Computed values

- MgCdZnO3 in P3m1, +1% biaxial strain in the (0001) plane: MACE-MPA-0 (machine-learned potential) (remark: without LO-TO splitting) top zone-centre optical mode 558 cm^-1
- delta-HfN: optB88-vdW (remark: without LO-TO splitting) top zone-centre optical mode 494 cm^-1
- SnSi3C4 in P-43m, -1.6% uniaxial strain along [111]: DFT-LDA (remark: without LO-TO splitting) top zone-centre optical mode 811 cm^-1
- ordered Ga0.2Al0.8P0.2As0.8 in R3m: PET-OMat-S+D3(BJ) (machine-learned potential) (remark: without LO-TO splitting) top zone-centre optical mode 441 cm^-1
- NbP in I41md, ε_biax = +2.25% in the (001) plane: DFT (PBE) (remark: without LO-TO splitting) top zone-centre optical mode 375 cm^-1 [experimental value: unstrained NbP (non-centrosymmetric body-centred tetragonal (NbAs type), I41md): highest zone-centre phonon 389.2 cm⁻¹ (single crystal, 300 K, polarized micro-Raman)]
- PbTi2Ba3O9 in Cmmm: MACE-MPA-0 (machine-learned potential) (remark: without LO-TO splitting) top zone-centre optical mode 687 cm^-1
- ordered CdSe0.5Te0.5 in Pmn21: DFT (PBEsol) (remark: without LO-TO splitting) top zone-centre optical mode 182 cm^-1
- ordered In0.5Ga0.5Te in I4/mcm, +3.6% (001) biaxial strain, out-of-plane dimension fixed: r2SCAN meta-GGA (remark: without LO-TO splitting) top zone-centre optical mode 224 cm^-1
- Sn2Cu3Co3 in R3m: PET-OMat-S (machine-learned potential) (remark: without LO-TO splitting) top zone-centre optical mode 210 cm^-1
- TaLi2SbO6 in C2/m: PET-OMat-S (machine-learned potential) (remark: without LO-TO splitting) top zone-centre optical mode 760 cm^-1
- CsCl-type NiTi, pressure: 9 GPa: EAM (force field) (remark: without LO-TO splitting) top zone-centre optical mode 295 cm^-1
- AlBN2 in R3m, -0.5% uniaxial deformation along [0001]: DFT (PBEsol) (remark: without LO-TO splitting) top zone-centre optical mode 1031 cm^-1
- NiCoSi4 in P4/mmm, +2% uniaxial deformation along [001]: GFN1-xTB (tight binding) (remark: without LO-TO splitting) top zone-centre optical mode 355 cm^-1
- Mo2ZrN3 in Immm: PET-OMat-S (machine-learned potential) (remark: without LO-TO splitting) top zone-centre optical mode 618 cm^-1
- rutile SnO2 in P42/mnm, +2% biaxial strain in the (110) plane, other dimensions held: r2SCAN meta-GGA (remark: without LO-TO splitting) top zone-centre optical mode 722 cm^-1 [experimental value: unstrained SnO2 (rutile, P42/mnm): highest zone-centre phonon 776 cm⁻¹ (B2g Raman)]
- GaBNAs in P-6m2, -1% uniaxial deformation along [11-20]: PBE+D3(BJ) (remark: without LO-TO splitting) top zone-centre optical mode 927 cm^-1
- NiNa2O2 in Immm: DFT-LDA (remark: without LO-TO splitting) top zone-centre optical mode 619 cm^-1
- ZrNbCN in P4/mmm: DFT (PBEsol) (remark: without LO-TO splitting) top zone-centre optical mode 594 cm^-1
- TiSi2O6 in C2: DFT (PBEsol) (remark: without LO-TO splitting) top zone-centre optical mode 1093 cm^-1
- ZnV3 in Pmm2: SevenNet-l3i5 (machine-learned potential) (remark: doubtful: it relaxed to a cell whose proportions differ from the given one's by over 8%; without LO-TO splitting) top zone-centre optical mode 253 cm^-1
- BiThSe in P4/nmm: SevenNet-l3i5 (machine-learned potential) (remark: without LO-TO splitting) top zone-centre optical mode 141 cm^-1
- PbCdS2 in R3m: DFT (PBE) (remark: without LO-TO splitting) top zone-centre optical mode 263 cm^-1
- Pb3Ti2SiO9 in P4/mmm: MACE-MPA-0 (machine-learned potential) (remark: without LO-TO splitting) top zone-centre optical mode 793 cm^-1
- Al2PtTi in Pmn21: PET-OMat-S (machine-learned potential) (remark: without LO-TO splitting) top zone-centre optical mode 369 cm^-1
- ordered PbS0.5Se0.5 in R-3m, +1.5% (0001) biaxial strain, out-of-plane dimension fixed: PET-MAD-S 1.6 (machine-learned potential) (remark: without LO-TO splitting) top zone-centre optical mode 181 cm^-1
- L10 PdPt, ε_biax = -1.5% in the (001) plane: DFT (PBEsol) (remark: without LO-TO splitting) top zone-centre optical mode 215 cm^-1
- SnPbSTe in Pmm2: PET-OMAD-S (machine-learned potential) (remark: without LO-TO splitting) top zone-centre optical mode 143 cm^-1
- Mo2WSi6 in C222: DFT (PBE) (remark: without LO-TO splitting) top zone-centre optical mode 413 cm^-1
- 1T-PdTe2: r²SCAN+rVV10 (remark: without LO-TO splitting) top zone-centre optical mode 181 cm^-1
- ZrSiC2 in Pm: PET-OMat-S (machine-learned potential) (remark: without LO-TO splitting) top zone-centre optical mode 881 cm^-1
- CsCaI2Br in Pmmm, -2% biaxial strain in the (001) plane: DFT (PBEsol) (remark: without LO-TO splitting) top zone-centre optical mode 261 cm^-1
- WMoS2Te2 in P-6m2, +2.25% shear strain between [11-20] and [0001]: MACE-MPA-0+D3(BJ) (machine-learned potential) (remark: without LO-TO splitting) top zone-centre optical mode 404 cm^-1